* CuCoTa (Cmcm, #63): EAM (force field) bulk modulus K 174 GPa
* Ni₂BaAs₂ (C2/m, #12): DFT (LDA) electronic density of states near the Fermi level (within about 0.2 eV) 0.691 states/eV per atom
* AlY₃O₆ (Cm, #8): revTPSS (remark: doubtful: it includes the strain energy of another functional's geometry) heat of formation -3.35 eV/atom
* Mn₃MgLi₂O₈ (R3̄m, #166): DFT-r2SCAN maximum atom-resolved spin moment 2.537 μ_B [experimental value: Mn3MgLi2O8 (cation-ordered cubic spinel, P4332): ordered moment = 3 μB (powder, for Mn, 1.8 K, SQUID magnetisation isotherm up to 7 T)]
* Co₂Hf (Fd3̄m, #227), at 12 GPa: DFT (LDA) (remark: without LO-TO splitting) maximum zone-center phonon frequency (no LO-TO splitting) 377 cm⁻¹
* Ni3AgCu2Ge2 (Pmm2): PET-OMat-S (machine-learned potential) bulk modulus K 132 GPa
* SrFeCO2 (P4/mmm), spins alternating (001) planes: DFT-HSE06 magnetic moment 0.01 μB per atom
* NiRu (P4/mmm, #123): DFT-PBE V/N 12.5 Å³ per atom
* ordered Ge₀.₂₅Si₀.₇₅O₂ (P2/m, #10): DFT-r2SCAN calculated direct gap E_g,dir 4.303 eV
* SnGeSeTe (R3m, #160), +2.25% shear strain between [0001] and [1-100]: DFT-PBE average nearest-neighbor distance 2.862 Å, shortest bond length from Te to its first coordination sphere 2.864 Å, largest Te–ligand distance in the first coordination shell 2.892 Å
* NiW₂BP₂ (C2/m, #12): DFT-PBE heat of formation -0.23 eV/atom
* ordered K₀.₈Na₀.₂Cl (I4/m, #87), at 8 GPa: DFT-PBE low-frequency dielectric constant 4.3
* SnGeSi2O8 (Cmm2), -0.8% biaxial strain in the (100) plane: DFT-PBEsol V/N 9.1 Å³ per atom
* Al₈CuRuMo₂ (Pmm2, #25), +1% biaxial strain in the (001) plane: PET-OMAD-S (machine-learned potential) V/N 17.8 Å³ per atom
* ReMoV₂S₈, nanosheet, +3% uniaxial strain in its plane, at right angles to a shortest lattice vector: DFT-r2SCAN electronic density of states near the Fermi level (within about 0.2 eV) 0.326 states/eV per atom
* InAuCl₄ (C2/m, #12): B3LYP calculated direct gap E_g,dir 2.257 eV